DFT results

## MoIrSiGe (space group #25)
DFT-PBE results
calculated band gap Eg: 0.00 eV

## SnPbSSe, sheet, +1.5% biaxial strain in its plane
DFT-PBE results
remark: doubtful
ionisation energy: 3.95 eV

## magnesium copper oxide MgCuO2 (space group #6)
DFT-PBE results
average DOS within approximately ±0.4 eV of the Fermi level: 0.631 states/eV per atom
spin polarization P close to the Fermi level: -40.83 %
highest spin moment of any atom: 0.585 Bohr magnetons

## manganese metagermanate ilmenite, uniaxial strain ∥ [0001]: -1%
DFT-PBE results
highest spin moment of any atom: 4.762 Bohr magnetons
observed: unstrained MnGeO3 (R-3): ordered moment 4.6 μB (for Mn, 4.2 K, time-of-flight neutron powder diffraction)

## titanium iridium nickel silicide Ti2IrNiSi2 (space group #11), uniaxial strain ∥ [001]: +1.5%
DFT-PBE results
atomic volume: 14.0 Å³ per atom

## lithium aluminide (space group #227), with the lattice vectors of LiIn
optB86b-vdW results
remark: without LO-TO splitting
highest-frequency Γ mode without LO–TO splitting: 269 1/cm

## RuCuAl4 (space group Cmmm)
LDA+SOC results
average DOS within approximately ±0.2 eV of the Fermi level: 0.314 states/eV per atom

## Nb-Ni-Ga compound NbNi9Ga2 (space group #123), -1% (001) biaxial strain
LAK results
remark: doubtful: the average over energy may be far from the value at the Fermi level itself, and can even change the other way
average DOS within approximately ±0.4 eV of the Fermi level: 0.513 states/eV per atom

## Fe-Co-Pt-Ni compound Fe2CoPtNi4 (space group #47), +2.25% [100]/[010] shear strain
DFT-PBEsol results
average DOS within approximately ±0.2 eV of the Fermi level: 0.648 states/eV per atom
spin polarization P close to the Fermi level: -46.70 %
highest spin moment of any atom: 2.832 Bohr magnetons
E_strained − E_unstrained: 2.680 meV atom⁻¹
shear stress τ: 3.403 GPa

## CaMgAsBr (space group #25), pressurized to 3 GPa
PBEsol+D3 results
atomic volume: 22.7 Å³ per atom

## Pt2RhCu9 (space group P4/mmm)
MACE-MPA-0 (machine-learned potential) results
polycrystalline shear modulus in the Voigt-Reuss-Hill approximation: 56.07 GPa
E_Hill: 149.5 GPa
elastic tensor component C11: 185.1 GPa
elastic tensor component C12: 130.3 GPa
elastic tensor component C13: 131.6 GPa
elastic tensor component C33: 187.9 GPa

## CuTlAsCl (space group #156), pressurized to 2 GPa
rev-vdW-DF2 results
remark: doubtful
average DOS within approximately ±0.2 eV of the Fermi level: 0.724 states/eV per atom
average Fermi velocity: 3.269 10⁵ m/s